Simulation summary

LaAsO4 [I41/amd] | HSE06+D3(BJ)-ATM | theoretical band gap Eg 5.99 eV
triclinic Co1 Fe1 [P1̄] | TPSS | electronic density of states near the Fermi level (within about 0.4 eV) 0.772 states/eV per atom | spin polarization near the Fermi level -56.65 % | highest spin magnetic moment among all atomic sites 2.605 μ_B [experiment: Co1 Fe1 (ordered CsCl type, Pm-3m): ordered moment = 3.05 μB (for Fe, approximate)]
α-quartz SiO2 [P3121] | PET-OMat-S (machine-learned potential) | bulk modulus 39 GPa [experiment: bulk modulus = 36.5 GPa (quartz, isotropic polycrystalline average)]
tetragonal Co1 Fe1 O2 [P4/mmm], -1.5% biaxial strain in the (001) plane | PET-OMat-S (machine-learned potential) (remark: not the ground state) | cell volume per atom 10.2 Å3/atom
orthorhombic Cd1 Se1 Te1 Zn1 [Pmm2], -1.6% biaxial strain in the (100) plane | Stillinger-Weber (force field) | min. optical phonon freq. at Γ (imag. as negative) 96.11 cm^-1
GaAlAsSb [P3m1], at 0.5 GPa | PBEsol | min. optical phonon freq. at Γ (imag. as negative) 45.51 cm^-1
trigonal Ge3 N4 [P31c], at 4 GPa | PBEsol (remark: without LO-TO splitting) | highest Γ-point phonon frequency 898 cm^-1 [experiment: Ge3 N4 (Fd-3m) at ambient pressure: highest zone-centre phonon = 856 cm⁻¹ (powder, Raman spectroscopy)]
LiO4I [I41/a] | PBE | theoretical direct band gap 2.245 eV